{"formula": "Nb6CN2", "sg": "P312", "xc": "SevenNet-0 (machine-learned potential)", "shear modulus (Hill average) [GPa]": 69.69, "Young's modulus (Hill average) [GPa]": 192.4, "elastic constant C11 [GPa]": 354.9, "elastic constant C12 [GPa]": 216.9, "elastic constant C13 [GPa]": 226.6, "elastic constant C33 [GPa]": 368.1}
{"formula": "Ga2AlN3", "sg": "P63mc", "xc": "GGA-PBE", "lattice constant a [Å]": 3.188, "lattice constant c [Å]": 15.53, "density [g/cm³]": 5.066, "mean distance to the nearest neighbour [Å]": 1.935}
{"formula": "rocksalt ZrN", "case": "+4.5% biaxial strain in the (110) plane", "xc": "r²SCAN", "lowest optical phonon at the zone centre (negative if imaginary) [cm⁻¹]": 369.5}
{"formula": "Mg2CdZnO4", "sg": "P3m1", "case": "-1% biaxial strain in the (11-20) plane", "xc": "HSE06@PBE", "calculated smallest direct gap [eV]": 2.415}
{"formula": "La4N2Te3", "sg": "Pnnm", "xc": "GGA-PBE", "formation energy [eV per atom]": -1.56}
{"formula": "ordered W0.75Mo0.25O3", "sg": "Amm2", "xc": "GGA-PBE", "electron effective mass [electron masses]": 0.24}
{"formula": "SnTe2", "sg": "Fd-3m", "case": "+1.5% biaxial strain in the (001) plane", "xc": "r²SCAN", "density of states within about 0.4 eV of the Fermi level [states/eV per atom]": 0.545}
{"formula": "InGa2Sb3", "sg": "P3m1", "xc": "PET-OMat-S (machine-learned potential)", "elastic constant C44 [GPa]": 19.31, "Poisson's ratio (Hill average)": 0.263, "Vickers hardness (empirical estimate) [GPa]": 3.391, "longitudinal speed of sound in a polycrystal [km/s]": 3.623, "transverse speed of sound in a polycrystal [km/s]": 2.055, "elastic Debye temperature [K]": 213.7}
{"formula": "TiZn2", "sg": "P6_3/mmc", "case": "-1.5% uniaxial strain along [11-20], other dimensions held", "xc": "GGA-PBE", "magnetic moment [μB per atom]": 0.41}
{"formula": "rocksalt SnC", "xc": "GGA-PBE", "density [g/cm³]": 7.851, "mean distance to the nearest neighbour [Å]": 2.400, "lattice constant a [Å]": 4.800, "mean distance from the Sn site to its 6 nearest neighbours [Å]": 2.400}
{"formula": "ScAl2", "sg": "Fd-3m", "case": "on the lattice of ScCo2", "xc": "PET-OMat-S (machine-learned potential)", "bulk modulus [GPa]": 246}
{"formula": "HfZrMo4N6", "sg": "P3m1", "case": "+1.6% biaxial strain in the (0001) plane, other dimensions held", "xc": "GGA-PBE", "density of states within about 0.4 eV of the Fermi level [states/eV per atom]": 0.415, "energy relative to the unstrained cell [meV/atom]": 10.57, "mean in-plane stress, positive in tension [GPa]": 9.657}
{"formula": "Au2HgSiTe4", "sg": "I-42m", "xc": "GGA-PBEsol", "bulk modulus [GPa]": 55}
{"formula": "HfO2", "sg": "P42/nmc", "case": "+0.8% uniaxial strain along [100]", "xc": "vdW-DF2", "energy relative to the unstrained cell [meV/atom]": 0.291, "uniaxial stress, positive in tension [GPa]": 1.440}
{"formula": "VWO5", "sg": "Amm2", "xc": "r²SCAN", "magnetic moment [μB per atom]": 0.13}
{"formula": "rhombohedral Sb", "sg": "R-3m", "case": "+0.5% uniaxial strain along [11-20]", "xc": "PET-MAD-S 1.6 (machine-learned potential)", "remark": "without LO-TO splitting", "highest zone-center phonon [cm⁻¹]": 160, "experimental value": "unstrained Sb (rhombohedral beta-phase (grey arsenic type), R-3m): highest zone-centre phonon = 149.2 cm⁻¹ (Raman spectroscopy)"}
{"formula": "Ba2BiNbO6", "sg": "P4/mmm", "xc": "GGA-PBEsol", "formation energy [eV per atom]": -2.46}
{"formula": "PbGe2C", "sg": "P3m1", "xc": "r2SCAN+rVV10", "formation energy [eV per atom]": 0.55}
{"formula": "MnMoN2", "sg": "P-6m2", "case": "-1% biaxial strain in the (11-20) plane", "xc": "GGA-PBEsol", "lattice constant a [Å]": 2.800, "lattice constant c [Å]": 10.40, "density [g/cm³]": 8.349, "mean distance to the nearest neighbour [Å]": 2.051, "shortest distance from N to its first shell of neighbours [Å]": 2.022, "longest distance from N to its first shell of neighbours [Å]": 2.130}
{"formula": "Au2Pb", "sg": "Fd-3m", "case": "+1% biaxial strain in the (001) plane", "xc": "GGA-PBEsol", "lowest optical phonon at the zone centre (negative if imaginary) [cm⁻¹]": -26.13}
{"formula": "Ba2VNiO6", "sg": "P4/mmm", "xc": "GGA-PBEsol", "density of states within about 0.2 eV of the Fermi level [states/eV per atom]": 0.545, "spin polarisation near the Fermi level [%]": -73.65, "largest spin moment on one atom [μB]": 1.029}
{"formula": "CaPbRu2O6", "sg": "I-42m", "xc": "GGA-PBE", "volume [Å³ per atom]": 12.2}
{"formula": "AlCl3", "case": "two-dimensional structure, +2% biaxial strain in its plane", "xc": "r²SCAN", "remark": "without LO-TO splitting", "highest zone-center phonon [cm⁻¹]": 481}
{"formula": "Zn6S5Se", "sg": "P3m1", "xc": "PBEsol+D3", "hole mass (harmonic mean over directions) [m_e]": 0.416}